Li$_{4}$OI$_{2}$ in No. 139 was studied in SevenNet-0 (machine-learned potential), where its shear modulus (Hill average) equals 7.40 GPa, its Young's modulus (Hill average) equals 17.29 GPa, its elastic constant C11 equals 48.32 GPa, its elastic constant C12 equals 12.96 GPa, its elastic constant C13 equals 3.35 GPa and its elastic constant C33 equals 2.06 GPa. ZnMoN$_{2}$ in No. 194 was studied in PBEsol, where its shear modulus (Hill average) equals 114.4 GPa, its Young's modulus (Hill average) equals 301.5 GPa, its elastic constant C11 equals 530.6 GPa, its elastic constant C12 equals 201.3 GPa and its elastic constant C13 equals 137.4 GPa. Within PBEsol, In2STe2 in Imm2 is found to have a shear modulus (Hill average) of 12.94 GPa, a Young's modulus (Hill average) of 32.36 GPa, a Poisson's ratio (Hill average) of 0.251, a longitudinal speed of sound in a polycrystal of 2.695 km/s and a transverse speed of sound in a polycrystal of 1.554 km/s. Nb$_{5}$Mo$_{3}$ in No. 65 was studied in SevenNet-0 (machine-learned potential), where its shear modulus (Hill average) equals 24.79 GPa, its Young's modulus (Hill average) equals 71.42 GPa, its Poisson's ratio (Hill average) equals 0.441, its longitudinal speed of sound in a polycrystal equals 5.096 km/s, its transverse speed of sound in a polycrystal equals 1.661 km/s and its elastic Debye temperature equals 217.3 K. Experimentally, Cu3AsS4 (phase not stated) has a shear modulus of 47.5 GPa (298 K, ultrasound) and a Young's modulus of 132 GPa (298 K). Cu$_{3}$AsS$_{4}$ in No. 121 was studied in MACE-MPA-0 (machine-learned potential), where its shear modulus (Hill average) equals 24.42 GPa, its Young's modulus (Hill average) equals 64.74 GPa, its elastic constant C11 equals 81.53 GPa, its elastic constant C12 equals 53.62 GPa, its elastic constant C13 equals 51.78 GPa and its elastic constant C33 equals 79.54 GPa. In the lab, YTaO4 (P2/c) shows a Young's modulus of 182 GPa (film, nanoindentation). Within SevenNet-l3i5 (machine-learned potential), YTaO$_{4}$ in No. 36 is found to have a shear modulus (Hill average) of 63.50 GPa, a Young's modulus (Hill average) of 158.6 GPa, a Poisson's ratio (Hill average) of 0.249, a longitudinal speed of sound in a polycrystal of 5.297 km/s, a transverse speed of sound in a polycrystal of 3.062 km/s and an elastic Debye temperature of 423.5 K. TiV$_{3}$Mo$_{2}$C$_{3}$ in No. 156 was studied in MACE-MPA-0 (machine-learned potential), where its shear modulus (Hill average) equals 90.25 GPa, its Young's modulus (Hill average) equals 241.6 GPa, its elastic constant C11 equals 425.6 GPa, its elastic constant C12 equals 157.5 GPa, its elastic constant C13 equals 164.6 GPa and its elastic constant C33 equals 417.6 GPa. SrCuSF in No. 129 was studied in PBEsol, where its shear modulus (Hill average) equals 38.13 GPa, its Young's modulus (Hill average) equals 98.07 GPa, its elastic constant C11 equals 145.3 GPa, its elastic constant C12 equals 36.18 GPa and its elastic constant C13 equals 55.29 GPa. Within PET-OMat-S (machine-learned potential), La$_{2}$AuSi$_{3}$ in No. 187 is found to have a shear modulus (Hill average) of 39.70 GPa, a Young's modulus (Hill average) of 102.7 GPa, an elastic constant C11 of 135.1 GPa, an elastic constant C12 of 72.20 GPa, an elastic constant C13 of 55.64 GPa and an elastic constant C33 of 113.8 GPa. Within SevenNet-l3i5 (machine-learned potential), ZrGeO$_{4}$ in No. 65 is found to have a shear modulus (Hill average) of 98.55 GPa, a Young's modulus (Hill average) of 254.6 GPa, a Poisson's ratio (Hill average) of 0.292, a longitudinal speed of sound in a polycrystal of 7.831 km/s, a transverse speed of sound in a polycrystal of 4.247 km/s and an elastic Debye temperature of 624.3 K. Within MACE-MPA-0 (machine-learned potential), Ba$_{2}$CaZn$_{3}$O$_{3}$S$_{3}$ in No. 146 is found to have a shear modulus (Hill average) of 22.78 GPa, a Young's modulus (Hill average) of 60.17 GPa, a highest zone-centre vibration of the computed cell of 498.4 cm⁻¹, an energy of mixing from BaZnOS and CaZnOS in the P3m1 structure of 2.323 meV/atom, a Poisson's ratio (Hill average) of 0.321 and a longitudinal speed of sound in a polycrystal of 4.423 km/s. Within PET-MAD-S 1.6 (machine-learned potential), TlInCl$_{2}$F$_{4}$ in No. 12 is found to have a shear modulus (Hill average) of 17.14 GPa, a Young's modulus (Hill average) of 43.77 GPa, a Poisson's ratio (Hill average) of 0.277, a longitudinal speed of sound in a polycrystal of 3.196 km/s, a transverse speed of sound in a polycrystal of 1.776 km/s and an elastic Debye temperature of 225.5 K. Within r2SCAN, triclinic K₃RbI₄Br₂Cl₂ in P1, triclinic is found to have a shear modulus (Hill average) of 3.81 GPa, a Young's modulus (Hill average) of 10.30 GPa, a highest zone-centre vibration of the computed cell of 186.0 cm⁻¹, an energy of mixing from Rb2I2BrCl and K2I2BrCl in the Cm structure of -0.537 meV/atom, a Poisson's ratio (Hill average) of 0.350 and a longitudinal speed of sound in a polycrystal of 2.275 km/s. Within PBEsol, CuAl2S3Br in Cm is found to have a shear modulus (Hill average) of 24.02 GPa, a Young's modulus (Hill average) of 61.51 GPa, a highest zone-centre vibration of the computed cell of 453.9 cm⁻¹, a Poisson's ratio (Hill average) of 0.281, a longitudinal speed of sound in a polycrystal of 4.867 km/s and a transverse speed of sound in a polycrystal of 2.688 km/s. TaZnAl$_{2}$ in No. 139 was studied in SevenNet-l3i5 (machine-learned potential), where its shear modulus (Hill average) equals 38.01 GPa, its Young's modulus (Hill average) equals 104.1 GPa, its elastic constant C11 equals 174.8 GPa, its elastic constant C12 equals 165.2 GPa, its elastic constant C13 equals 72.00 GPa and its elastic constant C33 equals 233.2 GPa. Pd3InSnSe2 in R-3m was studied in PET-OMat-S (machine-learned potential), where its shear modulus (Hill average) equals 26.27 GPa, its Young's modulus (Hill average) equals 70.00 GPa, its elastic constant C11 equals 98.22 GPa, its elastic constant C12 equals 53.52 GPa, its elastic constant C13 equals 48.25 GPa and its elastic constant C33 equals 132.4 GPa.